Computed values

According to GFN1-xTB (tight binding), ordered Al₀.₅Ga₀.₅P (space group P4̄m2, tetragonal) (superlattice with 1/1 periodicity) has a cell volume per atom of 21.9 Å^3/atom.

According to r2SCAN meta-GGA, α-SSn (space group Pnma, orthorhombic) ((100) biaxial strain, ε = +1%) has a cell volume per atom of 25.8 Å^3/atom. Measurements on unstrained SSn (Pnma) find a volume of 24.54 Å³/atom (diffraction).

According to r2SCAN meta-GGA, ordered MnGeS₀.₅Te₁.₅ (space group R3m, rhombohedral) (remark: not the ground state) has a cell volume per atom of 24.2 Å^3/atom.

At the SG4 level, PtZnIn (space group F-43m) shows a cell volume per atom of 19.3 Å^3/atom.

At the r2SCAN meta-GGA level, Cs₂MgPbS₂Se₂ (space group C2, monoclinic) shows a cell volume per atom of 32.5 Å^3/atom.

According to AM05, Ca₃NSb (space group Pm3̄m, cubic) has a cell volume per atom of 22.3 Å^3/atom. In the lab, Ca3NSb (Pm-3m) shows a volume of 22.87 Å³/atom (diffraction).

At the r2SCAN+rVV10 level, BaGe₂ (space group P3̄m1, trigonal) shows a cell volume per atom of 27.4 Å^3/atom. As measured, BaGe2 (I41/amd) has a volume of 27.76 Å³/atom (diffraction).

At the r2SCAN meta-GGA level, InS₆Y₃ (space group R3, rhombohedral) shows a cell volume per atom of 24.6 Å^3/atom.

According to MACE-MPA-0 (machine-learned potential), K2PdO2 (space group Cmc21) has a cell volume per atom of 17.5 Å^3/atom.

According to optB88-vdW, AuCuGaAl (space group Cmme) has a cell volume per atom of 16.5 Å^3/atom.

According to SCAN+rVV10, Fe8SbAs2P (space group Imm2) (remark: doubtful) has a cell volume per atom of 14.0 Å^3/atom.

At the PET-OMat-S+D3(BJ) (machine-learned potential) level, MgO₂Sn (space group I4mm, tetragonal) shows a cell volume per atom of 17.0 Å^3/atom.

According to r2SCAN meta-GGA, CdMgS₃Zn (space group R3m, rhombohedral) (uniaxial strain ε = -2% along [112̄0]) has a cell volume per atom of 22.3 Å^3/atom.

At the GFN1-xTB (tight binding) level, 27R-SiC (space group R3m) (+1% uniaxial strain along [0001]) shows a cell volume per atom of 11.4 Å^3/atom. When unstrained SiC (27-layer polytype, R3m) is measured, the volume is 10.34 Å³/atom (diffraction).

At the GGA-PBEsol level, GeTiO4 (space group C2221) shows a cell volume per atom of 20.8 Å^3/atom.

According to PET-OMat-S (machine-learned potential), ordered Hg₀.₂₅Mg₀.₇₅Se₀.₇₅Te₀.₂₅ (space group P3m1, trigonal) has a cell volume per atom of 29.4 Å^3/atom.